First-principles data

Within DFT-LDA, Ti6Te3Se (space group Amm2, #38) (remark: doubtful: it includes the strain energy of another functional's geometry) is found to have a formation energy referenced to the I4/mmm phases of Ti3Te2 and Ti3Se2 of 7.707 meV/atom.
BaCuZnGa2 (space group I-4m2, #119) (on the lattice of BaAuZnGa2) was studied in r2SCAN meta-GGA, where its mean nearest-neighbour (NN) spacing equals 2.788 Å and its avg. NN distance at the Cu site (4 neighbors) equals 2.608 Å.
Zr3Te (space group Pm-3n) was studied in r2SCAN meta-GGA, where its νH equals 0.377, its polycrystalline longitudinal elastic wave velocity vl equals 4.322 km/s, its vt (polycrystal) equals 1.920 km/s and its elastic-constant Debye temperature TD equals 230.2 K.
Within HSE06 hybrid DFT, In2Al2P3As (space group P-4m2, #115) (+3% uniaxial strain along [110], other dimensions held) is found to have a computed energy gap of 1.77 eV.
Within DFT (PBEsol), AuCu5Ga2 (space group I4/mmm, #139) (remark: without LO-TO splitting) is found to have a top zone-centre optical mode of 241 cm-1.
Within HSE06 hybrid DFT, BaAg2Si2 (space group I4/mmm, #139) (-1% biaxial strain in the (110) plane) is found to have a computed energy gap of 0.00 eV.
Within r2SCAN+rVV10, SiP (space group C2/m) is found to have an average volume per atom of 20.7 Å³ per atom. As measured, SiP (Cmc21) has a volume of 20.64 Å³/atom (293 K, diffraction).
Within DFT (PBEsol), K3ZnF6 (space group P-1, #2) is found to have a GH of 6.98 GPa, a polycrystalline Young's modulus (Hill) of 19.64 GPa, a νH of 0.407, a polycrystalline longitudinal elastic wave velocity vl of 3.837 km/s, a vt (polycrystal) of 1.522 km/s and an elastic-constant Debye temperature TD of 202.3 K.
AgCd2BO4 (space group I-42m, #121) was studied in WC, where its average volume per atom equals 12.4 Å³ per atom.
AgRh4Ti5 (space group P4/mmm, #123) was studied in PET-OMat-S (machine-learned potential), where its lowest optical phonon frequency at Γ (imaginary shown as negative) equals 44.90 cm-1.
Within DFT-LDA, stannite silver zinc tin sulfide (remark: doubtful: the gap is so narrow that the bands may be crossed or inverted) is found to have a computed smallest valence-to-conduction band gap at the same k-point of 0.059 eV.
Sc3In (space group P63/mmc, #194) (on the lattice of Ti3In) was studied in HSE12s (remark: without LO-TO splitting), where its top zone-centre optical mode equals 345 cm-1.
Within HSE06 hybrid DFT, Ru2Al3 (space group I4/mmm, #139) is found to have a lowest optical phonon frequency at Γ (imaginary shown as negative) of 149.6 cm-1.
Cu3SbS2Te2 (space group Cmm2, #35) (on the lattice of Cu3VS2Te2) was studied in r2SCAN+SOC, where its density of states N(E) averaged over approximately EF ± 0.2 eV equals 0.174 states/eV per atom.
Within r2SCAN meta-GGA, InP (indium phosphide) (-1.5% biaxial strain in the (110) plane) is found to have an average volume per atom of 25.2 Å³ per atom. In the lab, unstrained InP (F-43m) shows a volume of 25.03 Å³/atom (diffraction).
Within B1WC, PbZnSe2 (space group R3m) is found to have a computed energy gap of 1.35 eV.
LiTiRuAs (space group F-43m, #216) was studied in PET-OMat-S+D3(BJ) (machine-learned potential), where its bulk modulus equals 162 GPa.
La2Y2PSbBi2 (space group P2/m, #10) (-1.2% biaxial strain in the (100) plane) was studied in r2SCAN meta-GGA, where its maximum first-shell La–neighbour separation r_max equals 3.257 Å and its ε⊥ (normal to the (100) plane) equals 1.102 %.
AlSbO3 (space group R3m) was studied in r2SCAN meta-GGA, where its average volume per atom equals 11.3 Å³ per atom.
Within BLYP, MgHgZnSe3 (space group P3m1, #156) is found to have a lowest optical phonon frequency at Γ (imaginary shown as negative) of 30.15 cm-1.
Within AM05, ZnRh2Ga (space group Fm-3m, #225) is found to have a lowest optical phonon frequency at Γ (imaginary shown as negative) of 190.3 cm-1.
γ-TiCu (space group P4/nmm) (-2.4% biaxial strain in the (100) plane) was studied in EAM (force field) (remark: without LO-TO splitting), where its top zone-centre optical mode equals 267 cm-1.
Ti2AlSi (space group P4/mmm, #123) was studied in HSE12, where its bulk modulus equals 143 GPa.
Within AM05, BaAu2P4 (space group I4/mmm, #139) is found to have an enthalpy of formation of -0.41 eV atom⁻¹.
Within DFT-LDA, TaNb2Ru (space group F-43m, #216) is found to have an enthalpy of formation of -0.24 eV atom⁻¹.
Within r2SCAN meta-GGA, chalcopyrite magnesium germanium phosphide is found to have a GH of 35.73 GPa, a polycrystalline Young's modulus (Hill) of 92.04 GPa, an elastic tensor component C11 of 113.8 GPa, an elastic tensor component C12 of 51.48 GPa, an elastic tensor component C13 of 59.04 GPa and an elastic tensor component C33 of 88.05 GPa.
Within GFN1-xTB (tight binding), SnSi2Ge3 (space group P3m1) is found to have an elastic tensor component C44 of 26.12 GPa, a νH of 0.308, a Vickers hardness HV from an empirical formula of 4.660 GPa, a polycrystalline longitudinal elastic wave velocity vl of 5.006 km/s, a vt (polycrystal) of 2.638 km/s and an elastic-constant Debye temperature TD of 302.3 K.
LiAlS2O8 (space group C2/m, #12) was studied in r2SCANh, where its computed energy gap equals 7.64 eV.
BaWF6 (space group Fm-3m, #225) (+2% uniaxial strain along [001], other dimensions held) was studied in r2SCAN meta-GGA, where its mean nearest-neighbour (NN) spacing equals 2.045 Å, its smallest first-neighbour distance of barium equals 2.586 Å and its maximum first-shell Ba–neighbour separation r_max equals 2.678 Å.
Within r2SCAN meta-GGA, BeZnS2 (space group Pmc21, #26) is found to have an average volume per atom of 16.9 Å³ per atom.
Within TPSS, Ta6PtSn (space group Pm-3, #200) is found to have an enthalpy of formation of -0.19 eV atom⁻¹.
RhNi2Co3 (space group P4/mmm, #123) was studied in r2SCAN meta-GGA, where its enthalpy of formation equals 0.02 eV atom⁻¹.